Computed values

Within r2SCANh, Sr2TmBiO6 in P21/c is found to have a volume of 14.4 Å3/atom.
Within r2SCAN+rVV10, Ba2Mg(BO3)2 in R-3m is found to have a volume of 12.3 Å3/atom. In the lab, it shows a volume of 12.38 Å³/atom (diffraction).
BiCuS in Pnma was studied in r2SCAN+rVV10, where its volume equals 23.4 Å3/atom.
titanium molybdenum arsenide (TiMoAs2) in Pmc21 was studied in r2SCAN, where its volume equals 16.7 Å3/atom.
ordered AgIn0.5Ga0.5TeSe in C2 was studied in r2SCAN, where its volume equals 29.3 Å3/atom.
Na4SnO4 in P-1 was studied in r2SCAN+rVV10, where its volume equals 14.6 Å3/atom. Experiment gives it a volume of 15.05 Å³/atom (293 K, diffraction).
neodymium tin telluride (Nd2SnTe) in I41/amd was studied in HSE06, where its volume equals 32.4 Å3/atom.
Within PBE0, Sm3WO6Cl3 in P63/m is found to have a volume of 14.9 Å3/atom.
BaSiO3 in R-3m was studied in r2SCAN, where its volume equals 11.8 Å3/atom.
Within r2SCAN, A-site-ordered perovskite BaLaCo2O6 in P4/mmm is found to have a volume of 11.6 Å3/atom.
lithium niobium oxide (LiNb2O5) in P1 was studied in HSE06, where its volume equals 11.5 Å3/atom.
NaReO4 in I41/a was studied in r2SCAN, where its volume equals 13.8 Å3/atom.
Ag2HgSnTe2Se2 in C2 was studied in r2SCAN+rVV10, where its volume equals 30.2 Å3/atom.
strontium magnesium germanide (SrMg4Ge3) in P4/mmm was studied in r2SCAN, where its volume equals 22.6 Å3/atom.
Within r2SCAN+D4, zirconium selenide (Zr3Se) in P42/n is found to have a volume of 20.5 Å3/atom.
pyrochlore Y2Mn2O7 was studied in r2SCAN+U, where its volume equals 11.1 Å3/atom. When it is measured, the volume is 11.03 Å³/atom (diffraction).